{"compound": "wurtzite MgTe", "system": "+2% axial strain in the [1-100] direction", "experiment": "unstrained MgTe (β, wurtzite, P63mc): band gap = 3.49 eV (direct)", "method": "HSE06@PBE", "computed E_g (direct) [eV]": 3.206}
{"compound": "KLaBiTaO6", "space_group": "P4mm", "method": "HSE06", "computed E_g (direct) [eV]": 2.939}
{"compound": "TiSn2S6", "system": "sheet", "method": "PBEsol", "computed E_g (direct) [eV]": 0.887}
{"compound": "anatase-type SnO2", "space_group": "I41/amd", "experiment": "SnO2 (rutile, P42/mnm): band gap = 3.5 eV", "method": "GW (G0W0@PBE)", "computed E_g (direct) [eV]": 3.528}
{"compound": "beta-Si3N4", "space_group": "P63/m", "system": "+1% biaxial strain in the (0001) plane", "experiment": "unstrained Si3N4 (cubic spinel, Fd-3m): band gap = 4.8 eV (powder, soft X-ray absorption and emission spectroscopy)", "method": "r²SCAN", "computed E_g (direct) [eV]": 5.160}
{"compound": "indium gallium arsenide (In4GaAs5)", "space_group": "Imm2", "system": "under +2.25% shear between [010] and [100]", "experiment": "Ga0.2In0.8As (alloy, F-43m): band gap = 0.51 eV (film, 300 K, direct, epitaxial single crystal on (100) GaAs, n = 1e17 to 1e18 cm-3, electroreflectance)", "method": "HSE06", "computed E_g (direct) [eV]": 0.438}
{"compound": "scheelite SrWO4", "space_group": "I41/a", "system": "+2.4% axial strain in the [001] direction", "method": "optB88-vdW", "computed E_g (direct) [eV]": 4.447}
{"compound": "1T-SnSe2", "space_group": "P-3m1", "system": "-1% biaxial strain in the (0001) plane", "experiment": "unstrained SnSe2 (P-3m1): smallest direct gap = 1.62 eV (optical measurement)", "method": "PBE+D3(BJ)", "computed E_g (direct) [eV]": 1.087}
{"compound": "Si2C3", "space_group": "I-4m2", "system": "under +5.4% shear between [110] and [001]", "method": "LDA", "computed E_g (direct) [eV]": 1.529}
{"compound": "cadmium sulfide (CdS)", "space_group": "P63/mmc", "system": "pressurized to 3 GPa", "experiment": "CdS (P63mc) at ambient pressure: band gap = 2.4 eV (295 K)", "method": "PBE0", "computed E_g (direct) [eV]": 2.189}
{"compound": "strontium hafnium tin oxide (Sr2HfSnO6)", "space_group": "I4/m", "method": "PBEsol", "computed E_g (direct) [eV]": 4.176}
{"compound": "Li2ClBr", "space_group": "P3m1", "system": "(0001) biaxial strain, ε = -1%", "method": "PBE", "computed E_g (direct) [eV]": 5.181}
{"compound": "3R-GaSe", "system": "under biaxial strain of +2% in the (0001) plane, other dimensions fixed", "experiment": "unstrained GaSe (R3m): band gap = 2.0 eV", "method": "PBE0@PBE", "remark": "doubtful: the step to a band edge, which was taken from another method's bands, may not hold here", "computed E_g (direct) [eV]": 1.371}
{"compound": "SnSiO4", "space_group": "P-6m2", "method": "PBEsol", "computed E_g (direct) [eV]": 2.789}
{"compound": "ScBi2AlO6", "space_group": "R3", "method": "r²SCAN", "computed E_g (direct) [eV]": 3.408}
{"compound": "YHO2", "space_group": "Pnma", "method": "PBEsol", "computed E_g (direct) [eV]": 4.672}
{"compound": "lead tin titanium oxide (Pb2SnTiO6)", "space_group": "Amm2", "method": "PBEsol", "computed E_g (direct) [eV]": 2.200}
{"compound": "AlBN2", "space_group": "Pmc21", "system": "+2% axial strain in the [100] direction", "method": "GW (G0W0@PBE)", "computed E_g (direct) [eV]": 6.067}
{"compound": "tantalum oxide (Ta2O5)", "space_group": "Pmm2", "system": "(001) biaxial strain, ε = +2%", "experiment": "unstrained Ta2O5 (Amm2): band gap = 4.0 eV (powder, diffuse reflectance)", "method": "PBE0@PBE", "computed E_g (direct) [eV]": 4.899}
{"compound": "Si2GeN4", "space_group": "P21/m", "system": "ε = +2% along [100], all other strain components zero", "method": "HSE06@PBE", "computed E_g (direct) [eV]": 5.336}
{"compound": "magnesium zinc oxide (MgZn2O3)", "space_group": "P3m1", "system": "(10-10) biaxial strain, ε = +1.5%", "experiment": "MgZn2O3 (alloy, P63mc): band gap = 3.99 eV (film, optical transmission)", "method": "HSE06@PBE", "computed E_g (direct) [eV]": 2.895}
{"compound": "Ga2AsCl", "space_group": "Pmn21", "system": "+2% biaxial strain in the (001) plane", "method": "HSE06@PBE", "computed E_g (direct) [eV]": 1.381}
{"compound": "rutile MgF2", "space_group": "P42/mnm", "system": "-1.5% biaxial strain in the (001) plane", "experiment": "unstrained MgF2 (P42/mnm): optical gap = 11.8 eV (single crystal)", "method": "GW (G0W0@PBE)", "computed E_g (direct) [eV]": 11.23}
{"compound": "Cd4SSe2Te", "space_group": "P3m1", "method": "LAK", "computed E_g (direct) [eV]": 0.523}